DFT results

According to r2SCAN50, cubic perovskite CsTaO3 has a calculated smallest direct gap of 6.052 eV.
According to DD-r2SCANH, AlNbO4 (space group F-43m) (external pressure of 6 GPa) has a calculated smallest direct gap of 9.296 eV.
According to DFT (LDA), MgSe2 (space group Pnnm) has a calculated smallest direct gap of 1.070 eV.
At the TASK level, LaScO2S (space group P4mm) shows a calculated smallest direct gap of 4.674 eV.
At the GW (G0W0 from PBE) level, half-Heusler TiPtGe (space group F-43m) (+1.5% biaxial strain in the (110) plane) shows a calculated smallest direct gap of 2.028 eV.
According to DFT (LDA), Pb2MgSSe2 (space group Imm2) (uniaxial [100] strain of +1.5%, laterally clamped) has a calculated smallest direct gap of 0.979 eV.
At the DFT-HSE06 level, MgPb2S3 (space group Immm) shows a calculated smallest direct gap of 1.878 eV.
According to HISS, Zn2SnSiAs4 (space group I-42m) ((001) biaxial strain, ε = -1.6%) has a calculated smallest direct gap of 1.284 eV, an E(ε) − E(0) of 4.680 meV per atom and an average in-plane normal stress (+ tensile, − compressive) of -2.079 GPa.
At the DFT-HSE06 level, Rb4SeS5 (space group Cm) shows a calculated smallest direct gap of 2.258 eV.
According to B3LYP, BiSb3O8 (space group C2) (+1% biaxial strain in the (001) plane) has a calculated smallest direct gap of 4.227 eV.
According to AM05, Sr2AlBiO6 (space group I4/m) has a calculated smallest direct gap of 0.988 eV.
At the DFT (LDA) level, In2Al3GaAs4P2 (space group Cm) (at 3 GPa) shows a calculated smallest direct gap of 0.730 eV.
At the DFT-HSE06 level, LiTiRhPb (space group F-43m) shows a calculated smallest direct gap of 1.998 eV.
According to evGW0@PBEsol, cubic MgO2 ((001) biaxial strain, ε = -2%) has a calculated smallest direct gap of 8.141 eV. When MgO2 (Pa-3) is measured, the optical gap is 4.41 eV (nanostructure, UV-Vis absorption).
At the LAK level, alpha-SnS (space group Pnma) (-2.4% biaxial strain in the (010) plane) shows a calculated smallest direct gap of 1.562 eV. Measurements on unstrained SnS (alpha-SnS, orthorhombic Pnma) find a smallest direct gap of 1.3 eV (single crystal, 300 K, spectroscopic ellipsometry).
According to HSE12, SnSc2Se4 (space group R-3m) has a calculated smallest direct gap of 1.776 eV.